Simulation summary

rhombohedral CuAlS2 [R-3m, #166] / PBE+D3(BJ) (remark: doubtful) / hole eff. mass (directional harmonic avg.): 0.704 mₑ; vs expt.: CuAlS2 (I-42d): hole mass 1.1 m_e (single crystal, heavy holes, topmost valence band V1, from exciton translation mass 1.0-1.3, exciton reflectivity analysis)
cubic Rb2KFeF6 / MS2 (remark: doubtful) / hole eff. mass (directional harmonic avg.): 3.285 mₑ
monoclinic Ti2SnMoS8 [C2/m, #12] / MACE-MPA-0 (machine-learned potential) / cell volume per atom: 20.9 Å^3/atom
tetragonal BaSrTi2O6 [P4/mmm, #123], -2.4% biaxial strain in the (100) plane / DFT (PBE) / theoretical direct gap Eg,dir: 1.978 eV; vs expt.: BaSrTi2O6 (alloy, Pm-3m): smallest direct gap 3.96 eV (film, optical transmittance)
Pb2BiNbO6 [Pmm2], at 6 GPa / mBJ / hole eff. mass (directional harmonic avg.): 0.663 mₑ
orthorhombic ZrPb2O6 [C222, #21] / MACE-MPA-0 (machine-learned potential) / cell volume per atom: 27.0 Å^3/atom
monoclinic SnGeSiO6 [P2, #3] / CHGNet 0.3.0 (machine-learned potential) / lowest optical phonon frequency at Γ (imaginary shown as negative): -78.87 cm^-1
orthorhombic ZrVMo2Si4 [Pmm2, #25], on the lattice of ZrTiMo2Si4 / DFT (PBE) / density of states within about 0.2 eV of the Fermi energy: 0.603 states/eV per atom